Computed values

## Tl2Ge2O7 (C2/m), (001) surface
r2SCAN meta-GGA results
remark: may be polar
surface energy σ: 1.99 J m-2

## C14 Laves phase Tc2Zr
r2SCAN meta-GGA results
net spin moment: 0.00 μB/atom

## hexagonal Sn3Hf6C4 (P-6m2), (0001) face
r2SCAN meta-GGA results
E_ad (intact H2O, r2SCAN): -0.08 eV

## rhombohedral Mn2LiSi2Te6 (R3)
r2SCAN meta-GGA results
formation energy per atom: -0.41 eV/atom

## TbNiB (P4/nmm)
r2SCAN meta-GGA results
calculated density: 7.98 g/cm³
E_hull (compound itself excluded from the hull): 86 meV/atom
DOS at E_F: 0.53 per eV per atom

## rhombohedral Al2NiMn (R-3m)
r2SCAN meta-GGA results
remark: the magnetic order is undecided
highest magnetic moment on any atom: 3.12 μ_B
saturation magnetic polarisation J_s: 0.00 T
magnitude of the spin polarization at the Fermi level: 0.00 %
FM stabilisation energy against the most favourable competing order: -4 meV per magnetic atom
measured: Ni0.5Mn0.5Al (alloy, Pm-3m): saturation moment per atom = 0.385 μB (4 K, vibrating sample magnetometry)

## UB6O12 (P-1)
r2SCAN meta-GGA results
calculated density: 3.45 g/cm³
E_hull (compound itself excluded from the hull): 32 meV/atom
atomization energy per atom: 6.71 eV/atom

## SrPH (R3m)
r2SCAN+rVV10 results
formation energy per atom: -0.91 eV/atom

## tetragonal Al2Rh (I4/mmm)
GGA-PBEsol results
bulk modulus B_0: 166 GPa

## rhombohedral Fe3Mn4MgLa7O24 (R3)
HSE06 hybrid DFT results
calculated bandgap energy: 3.33 eV

## monoclinic thallium gallium ditelluride (C2/c)
r2SCAN+rVV10 results
formation energy per atom: -0.40 eV/atom

## monoclinic Nb15O37 (C2/m)
r2SCAN meta-GGA results
formation energy per atom: -2.88 eV/atom

## Li4CaAs2 (R-3m)
r2SCAN+rVV10 results
elastic shear modulus: 38 GPa
E: 88 GPa

## monoclinic MnCuS2 (Cm)
r2SCAN meta-GGA results
net spin moment: 1.00 μB/atom

## orthorhombic Y2SrPO2N3 (Fmm2), (101) face
r2SCAN meta-GGA results
surface energy σ: 1.50 J m-2

## cubic GaNbCo2 (Fm-3m)
r2SCAN meta-GGA results
highest magnetic moment on any atom: 1.18 μ_B
saturation magnetic polarisation J_s: 0.45 T
magnitude of the spin polarization at the Fermi level: 100 %
FM stabilisation energy against the most favourable competing order: 121 meV per magnetic atom
measured: saturation moment per atom = 0.347 μB (at 4.2 or 5 K)